Calculated properties

## w-BN (space group P63mc, #186), -1% isotropic strain within the (10-10) plane
PBEsol results
E(ε) − E(0): 4.104 meV atom⁻¹
avg. in-plane stress (+ = tension): -10.86 GPa

## wurtzite ZnO (space group P63mc, #186)
rigid-ion Morse (force field) results
V/N: 11.6 A^3/atom
experiment: volume = 11.80 Å³/atom (diffraction)

## cubic LiRhAl2 (space group Fm-3m, #225)
PET-OMAD-S (machine-learned potential) results
polycrystalline shear modulus in the Voigt-Reuss-Hill approximation: 55.68 GPa
Hill Young's modulus EH: 144.0 GPa
c11: 147.9 GPa
c12: 100.3 GPa
c44: 97.15 GPa
polycrystalline Poisson's ratio ν (Hill average): 0.293

## trigonal ZrNbN (space group P3m1, #156)
r2SCAN results
theoretical E_gap: 0.00 eV

## tetragonal ordered In0.75Ga0.25P (space group P-4m2, #115)
HSEsol results
theoretical E_gap: 1.54 eV
experiment: In0.75Ga0.25P (P63mc): band gap = 1.6 eV (nanostructure, 10 K, photoluminescence assigned to band-to-band emission)

## B1 YS
PBE results
remark: without LO-TO splitting
top zone-centre optical mode: 282 cm^-1

## tetragonal ordered Ti0.5Hf0.5C (space group P4/mmm, #123)
PBEsol results
Debye temperature from elastic constants: 659.0 K

## tetragonal BPSe4 (space group I-4, #82)
PBE results
remark: without LO-TO splitting
top zone-centre optical mode: 580 cm^-1

## rhombohedral RbO3Cl (space group R3m, #160)
r2SCAN results
D_calc: 3.278 g cm⁻³
average nearest-neighbor distance: 1.805 Å
unit-cell parameter a: 6.066 Å
mean Cl-site bond distance (CN = 3): 1.494 Å
experiment: density = 3.184 g/cm³ (293 K), a = 6.092, c = 8.173 Å (diffraction)

## face-centered cubic Pt
GFN1-xTB (tight binding) results
V/N: 17.3 A^3/atom
experiment: volume = 15.09 Å³/atom (diffraction)

## GeO2 (space group I41/amd)
LDA results
remark: doubtful: it includes the strain energy of another functional's geometry
E − E_rutile: 90.12 meV atom⁻¹

## hexagonal close-packed Mg, at a pressure of 2 GPa
LDA results
V/N: 20.6 A^3/atom
experiment: Mg (P63/mmc) at ambient pressure: volume = 23.79 Å³/atom (diffraction)

## marcasite FeS2, +3% strain along [001], no Poisson relaxation
LDA results
theoretical E_gap: 0.84 eV

## rhombohedral ordered Ga0.5Al0.5N (space group R3m, #160), +0.5% uniaxial strain parallel to [1-100]
PBEsol results
unit-cell parameter a: 3.151 Å
length of lattice vector c: 15.37 Å
D_calc: 4.718 g cm⁻³
average nearest-neighbor distance: 1.907 Å
smallest first-neighbour distance of nitrogen: 1.889 Å
longest center-to-vertex distance in the N coordination polyhedron: 1.959 Å

## hexagonal ordered Ta0.5Nb0.5N (space group P-6m2, #187), (2+2) SL
PBEsol results
E_form: -1.33 eV/atom

## cubic AlB3N4 (space group P-43m, #215)
PBEsol results
theoretical smallest valence-to-conduction band gap at the same k-point: 3.437 eV

## BeZnS2 (space group P-4m2), -0.5% uniaxial strain along [100]
r2SCAN0 results
theoretical E_gap: 4.99 eV

## cubic HgTe (space group F-43m, #216)
PET-MAD-S 1.6 (machine-learned potential) results
E_form: -0.21 eV/atom
experiment: formation enthalpy = -33.89 kJ/mol

## diamond cubic Sn
rSCAN results
remark: doubtful
DOS within ~0.2 eV of EF: 0.029 states/eV per atom

## cubic C (space group Fd-3m, #227), +2% isotropic strain within the (001) plane
PBEsol results
remark: without LO-TO splitting
top zone-centre optical mode: 1273 cm^-1
experiment: unstrained C (diamond, Fd-3m): highest zone-centre phonon = 1332 cm⁻¹ (single crystal, Raman)

## hcp Zn (space group P63/mmc), at 20 GPa
r2SCAN results
V/N: 12.1 A^3/atom
experiment: Zn (P63/mmc) at ambient pressure: volume = 15.21 Å³/atom (diffraction)

## cubic BaSnO3 (space group Pm-3m, #221), at a pressure of 5 GPa
PW91 results
remark: doubtful
hole eff. mass (directional harmonic avg.): 0.968 m_e

## half-Heusler ZrCoSb
LDA results
hole eff. mass (directional harmonic avg.): 1.213 m_e

## tetragonal TiSiSe (space group P4/nmm, #129)
LDA results
V/N: 15.4 A^3/atom

## C15 LaAl2
LDA results
V/N: 21.3 A^3/atom

## hexagonal Li3P
PBE results
V/N: 14.7 A^3/atom
experiment: volume = 14.63 Å³/atom (167 K, diffraction)

## kotulskite (PdTe) (space group P63/mmc), +0.75% biaxial strain in the (0001) plane
PBEsol results
bulk resistivity at room temperature: 21.5 uOhm cm
experiment: unstrained PdTe (NiAs-type hexagonal, P63/mmc): resistivity = 61.7 μΩ cm (single crystal, 300 K, four-probe resistivity)

## rock-salt CaS (space group Fm-3m, #225)
PBEsol results
remark: without LO-TO splitting
top zone-centre optical mode: 231 cm^-1
experiment: highest zone-centre phonon = 229 cm⁻¹ (single crystal, infrared reflection)

## tetragonal RhCuAl4 (space group I422, #97)
PBEsol results
c44: 35.09 GPa
polarization-averaged intraband plasma energy: 6.312 eV
ab-plane unscreened plasma frequency: 6.750 eV
c-axis Drude plasma frequency: 5.328 eV
ρ × λ (directional average): 9.936 10⁻¹⁶ Ω m²
basal-plane ρλ: 8.919 10⁻¹⁶ Ω m²

## rhombohedral AlF3, +1.5% isotropic strain within the (0001) plane
PET-OMat-S (machine-learned potential) results
V/N: 11.9 A^3/atom
experiment: unstrained AlF3 (R-3c): volume = 10.92 Å³/atom (diffraction)

## cubic Cu (space group Fm-3m, #225), -0.8% isotropic strain within the (001) plane
rVV10 results
basal-plane ρλ: 6.824 10⁻¹⁶ Ω m²
product of resistivity and electron mean free path along the c direction: 6.776 10⁻¹⁶ Ω m²
E(ε) − E(0): 0.758 meV atom⁻¹
avg. in-plane stress (+ = tension): -1.009 GPa

## HfWRuC (space group P-6m2)
PET-OMAD-S (machine-learned potential) results
min. optical phonon freq. at Γ (imag. as negative): 38.17 cm^-1